With GW (G0W0 from LDA), we obtain for Mo2S3Se (No. 156) (-1.5% uniaxial strain along [1-100]) (remark: doubtful) a theoretical band gap of 1.37 eV. Measurements on Mo2S3Se (alloy, P63/mmc) find an optical gap of 1.79 eV (1 layer, photoluminescence). With DFT-PBEsol, we obtain for Ba2SbTaO6 (No. 148) a density of 7.391 g/cm³, a mean distance to the nearest neighbour of 2.164 Å, a lattice constant a of 6.011 Å, a lattice constant c of 14.50 Å and a mean distance from the Sb site to its 6 nearest neighbours of 2.281 Å. With PBE0@PBE, we obtain for Sn2SrCaO6 (No. 123) a theoretical smallest direct gap of 4.103 eV. Calculations on NiPt2IrSi4 (No. 6) with WC yield a density of states within about 0.2 eV of the Fermi level of 0.246 states/eV per atom. With DFT-PBE, we obtain for alpha-Sn (No. 227) (+1.6% uniaxial strain along [001], other dimensions held) (remark: without LO-TO splitting) a highest zone-center phonon of 179 cm-1. Experimentally, Sn (alpha (diamond cubic), Fd-3m) has a highest zone-centre phonon of 196.7 cm⁻¹ (film, 300 K, Raman mapping). With DFT-PBE, we obtain for Zn3Cd (No. 25) (+1.6% uniaxial strain along [010]) a density of states within about 0.2 eV of the Fermi level of 0.285 states/eV per atom, a mean Fermi velocity of 10.74 10⁵ m/s, an energy relative to the unstrained cell of 1.236 meV/atom and a uniaxial stress, positive in tension of 1.379 GPa. With DFT-r2SCAN, we obtain for B2 RuTi (No. 221) a formation energy of -0.85 eV/atom. When it is measured, the formation enthalpy is -154 kJ/mol (calorimetry). With PET-OMAD-S (machine-learned potential), we obtain for SiC (No. 156) a volume of 10.3 Å³/atom. Experiment gives SiC (R3m) a volume of 10.35 Å³/atom (diffraction). With DFT-PBE, we obtain for RhPt2 (P-3m1) (+2.25% biaxial strain in the (0001) plane, other dimensions held) a lowest optical phonon at the zone centre (negative if imaginary) of 71.23 cm⁻¹. Calculations on rhombohedral graphite (C) (R-3m) (started as C2/m) with DFT (LDA) yield a bulk modulus of 159 GPa. Experiment gives C (diamond, Fd-3m) a bulk modulus of 443 GPa. With HSE06@PBE, we obtain for NbTaLi2O6 (No. 146) a theoretical smallest direct gap of 6.016 eV. Calculations on ScLi6La (No. 166) with DFT-PBE (remark: without LO-TO splitting) yield a highest zone-center phonon of 345 cm-1. With DFT-HSE06, we obtain for ZnHg2PbTe4 (No. 25) (+0.5% biaxial strain in the (001) plane) a theoretical smallest direct gap of 1.244 eV. Calculations on CoPtB2 (No. 119) with PET-OMat-S (machine-learned potential) yield a shear modulus (Hill average) of 41.52 GPa, a Young's modulus (Hill average) of 118.7 GPa, an elastic constant C11 of 369.7 GPa, an elastic constant C12 of 185.8 GPa, an elastic constant C13 of 263.2 GPa and an elastic constant C33 of 391.7 GPa. With DFT-PBE, we obtain for Ir6LaLuB4 (No. 191) (+3% uniaxial strain along [0001]) a volume of 14.0 Å³/atom. Calculations on a freestanding sheet of TiHfS2Se2 (+1.5% uniaxial strain along a shortest lattice vector, other dimensions held) with DFT-r2SCAN yield a mean distance to the nearest neighbour of 2.508 Å, a height between the outermost atoms of 2.957 Å, a shortest distance from S to its first shell of neighbours of 2.458 Å and a longest distance from S to its first shell of neighbours of 2.515 Å. With DFT (LDA), we obtain for InGaP2 (Pmmn) a density of states within about 0.2 eV of the Fermi level of 0.479 states/eV per atom. Calculations on AlKTe2 (No. 140) (-2% biaxial strain in the (001) plane) with DFT-PBEsol yield a lowest optical phonon at the zone centre (negative if imaginary) of 62.58 cm⁻¹, a mean electronic relative permittivity of 6.918 and a long-wavelength refractive index (mean over directions) of 2.630. With DFT-PBE, we obtain for PdPtNi2 (No. 139) a magnetic moment of 0.54 μB/atom. Calculations on MoSSe (P63mc) (+1.6% biaxial strain in the (0001) plane) with PBE+D3(BJ) yield a strain normal to the (0001) plane of -0.580 %. With DFT-PBEsol, we obtain for CdBaF4 (No. 166) a density of 5.596 g/cm³, a mean distance to the nearest neighbour of 2.381 Å, a lattice constant a of 4.125 Å and a mean distance from the Cd site to its 8 nearest neighbours of 2.412 Å. Calculations on GaBO2S (No. 46) with DFT-PBE yield a theoretical smallest direct gap of 1.717 eV. Calculations on CdV2O6 (Fm-3m) (at 5 GPa) with r2SCAN+rVV10 yield a theoretical smallest direct gap of 0.256 eV. With DFT-PBE, we obtain for SnSi3CGe3 (Amm2) (+2% uniaxial strain along [010], other dimensions held) a density of states within about 0.2 eV of the Fermi level of 0.260 states/eV per atom, an energy relative to the unstrained cell of 3.064 meV/atom and a uniaxial stress, positive in tension of 2.436 GPa. Calculations on BiBr3 (No. 162) with r2SCAN+rVV10 yield a hole mass (harmonic mean over directions) of 1.212 m_e. Calculations on TiCrO3 (R32) (+3% biaxial strain in the (0001) plane) with DFT-PBE yield a lattice constant a of 5.141 Å, a lattice constant c of 13.70 Å, a density of 4.698 g/cm³, a mean distance to the nearest neighbour of 2.018 Å, a shortest distance from Cr to its first shell of neighbours of 2.005 Å and a longest distance from Cr to its first shell of neighbours of 2.052 Å. With PBE+D3, we obtain for K3P (P63/mmc) (remark: doubtful: the gap is so narrow that the bands may be inverted) a hole mass (harmonic mean over directions) of 1.623 m_e. Calculations on ZrHf2Se3Te3 (No. 8) (-2% uniaxial strain along [010]) with PBE+D3(BJ) yield a theoretical band gap of 0.00 eV. With DFT-PBE, we obtain for Hg3MgGe2Se8 (No. 5) (-0.8% biaxial strain in the (001) plane) a lattice constant a of 8.163 Å, a lattice constant b of 11.45 Å, a lattice constant c of 8.261 Å, a density of 6.035 g/cm³, a mean distance to the nearest neighbour of 2.488 Å and a shortest distance from Mg to its first shell of neighbours of 2.613 Å. Calculations on RbKO8I2 (No. 166) with MACE-MPA-0 (machine-learned potential) yield a volume of 23.9 Å³/atom. With DFT-PBE, we obtain for Pt2Cu3 (R-3m) (+2% biaxial strain in the (11-20) plane) (remark: doubtful) a mean in-plane stress, positive in tension of 6.106 GPa. Calculations on TaTiScO6 (No. 102) (on the lattice of AlTiTaO6) with PBEsol+U yield a hole mass (harmonic mean over directions) of 1.861 m_e.